DFT results

DFT (PBE) run on BaCaYAsO6 (space group F-43m) finished: average volume per atom = 14 Å^3/atom
r2SCAN meta-GGA run on c-elemental silicon finished: average volume per atom = 20 Å^3/atom [experiment: volume = 20.02 Å³/atom (298 K, diffraction)]
r2SCAN+D3(BJ) run on GeSnS3Se (space group P3m1), -4.5% biaxial strain in the (0001) plane finished: average volume per atom = 21 Å^3/atom
DFT (PBEsol) run on CdHg5Te6 (space group P31m), +0.75% shear strain between [1-100] and [0001] finished: E_strain = 0.066 meV atom⁻¹, σ_shear = 0.082 GPa
HSE06@PBE run on tetragonal sodium metaniobate (space group P4/mbm) finished: computed smallest direct gap = 3.948 eV [experiment: NaNbO3 (Pbcm): smallest direct gap = 4.45 eV (295 K, spectroscopic ellipsometry)]
PBE0 run on TiO2 (titanium(IV) oxide) (space group Fd-3m) finished: computed smallest direct gap = 5.407 eV [experiment: TiO2 (anatase, I41/amd): smallest direct gap = 3.5 eV]
HSE06@PBE run on antifluorite disodium telluride, +1.6% uniaxial strain along [111] finished: computed band gap = 2.7 eV
rev-vdW-DF2 run on 1T-PtSe2 (space group P-3m1) finished: average volume per atom = 21 Å^3/atom [experiment: volume = 20.18 Å³/atom (diffraction)]
revPBE+D3(BJ) run on Hg4MgSeTe4 (space group R3m) finished: average volume per atom = 33 Å^3/atom
DFT (PBEsol) run on Li3Al2Bi2 (space group C2/m) finished: average distance from the Al site to its 5 nearest neighbors = 2.795 Å
GW (G0W0 from PBE) run on rock-salt LiCl (space group Fm-3m) finished: computed band gap = 9.1 eV [experiment: band gap = 9.4 eV (rock salt, mostly low-temperature values)]
HSE03 run on BaSrTi2O6 (BST 50/50) (space group Fm-3m), +2.25% shear strain between [001] and [110] finished: computed band gap = 2.8 eV [experiment: Ba0.5Sr0.5TiO3 (alloy, Pm-3m): optical gap = 3.2 eV (film, spin-coated at 8000 rpm on Si(100), annealed 850 C, reflectance Tauc plot)]
PET-OMat-S (machine-learned potential) run on TaV4WC6 (space group P-6), -1.6% biaxial strain in the (0001) plane finished: E_strain = 9.501 meV atom⁻¹, average in-plane stress (tensile positive) = -9.868 GPa
r2SCAN meta-GGA run on YScInN3 (space group P3m1) (remark: doubtful: it includes the strain energy of another functional's geometry) finished: ΔH_f = -1.4 eV/atom
SevenNet-l3i5 (machine-learned potential) run on Y2ScAlO6 (space group P-6m2), at 6 GPa finished: average volume per atom = 13 Å^3/atom
PBE+D3(BJ) run on AgO4I (space group I-42m), -1% biaxial strain in the (001) plane finished: strain perpendicular to the (001) plane = 1.262 %
HSE06@PBE run on Ge3Si3N8 (space group P-6), -1.5% biaxial strain in the (0001) plane finished: computed band gap = 4.9 eV
GW (G0W0 from PBE) run on ZnSiN2 (zinc silicon nitride) (space group P3m1), +0.75% biaxial strain in the (0001) plane finished: computed smallest direct gap = 1.889 eV
DFT-LDA run on baddeleyite-type TaNO, +0.75% uniaxial strain along [100] finished: average volume per atom = 10 Å^3/atom [experiment: unstrained TaNO (P21/c): volume = 10.76 Å³/atom (diffraction)]
r2SCAN meta-GGA run on Ag3BO3 (space group R32) finished: lattice parameter a = 10.08 Å, c-axis length = 3.184 Å, volumetric mass density = 6.797 g/cm³, mean distance to the closest neighbouring atom = 1.718 Å [experiment: a = 9.873, c = 3.381 Å (single crystal, X-ray diffraction)]
DFT (PBEsol) run on Ta3Zn (space group Pmm2), on the lattice of Hf3Zn finished: computed band gap = 0.0 eV
DFT (PBEsol) run on In3GaAs3Sb (space group Pm) finished: ΔH_f = -0.2 eV/atom
DFT (PBEsol) run on MgRu2 (space group Fd-3m) finished: bulk modulus B_0 = 181 GPa
DFT (PBE) run on Ag3In3SnSb (space group Pm), +2.4% biaxial strain in the (010) plane finished: computed band gap = 0.0 eV
DFT (PBE) run on Cd2ZnS3 (space group Imm2) (remark: without LO-TO splitting) finished: highest-frequency Γ mode without LO–TO splitting = 298 cm⁻¹
MACE-MPA-0 (machine-learned potential) run on ε-iron monosilicide (space group P2_13), at 4 GPa finished: average volume per atom = 11 Å^3/atom
MS2 run on MoReS2Te2 (space group P-6m2) (remark: doubtful: it includes the strain energy of another functional's geometry) finished: ΔH_f = -0.3 eV/atom
PBE+D3(BJ) run on HfSnS2Se2 (space group P2/m), +1% biaxial strain in the (100) plane finished: average volume per atom = 24 Å^3/atom
HSE06@PBE run on Y3Si6N11 (space group P4bm), -2.25% biaxial strain in the (110) plane, other dimensions held finished: computed band gap = 4.4 eV
DFT (PBEsol) run on RhPb2 (space group I4/mcm) finished: density of states within about 0.2 eV of the Fermi energy = 0.521 states/eV per atom, T_m = 944.9 K
PET-OMat-S (machine-learned potential) run on ordered Hf0.75Zr0.25O2 (space group Amm2), +1.6% uniaxial strain along [100] finished: average volume per atom = 11 Å^3/atom
PBE0 run on Sn5O6 (space group P2_1/c), +2.4% uniaxial strain along [001] finished: computed band gap = 3.1 eV